Simulation summary

Q: What does r2SCAN give for Ca(O2)2 (C2/m, No. 12)?
A: The cell volume per atom is 13 Å³ per atom.

Experiment gives Sr3GaN3 (P63/m) a volume of 19.25 Å³/atom (235 K, diffraction).
Q: What does r²SCAN+rVV10 give for Sr3GaN3 (strontium gallium nitride) (P63/m, No. 176)?
A: The cell volume per atom is 19 Å³ per atom.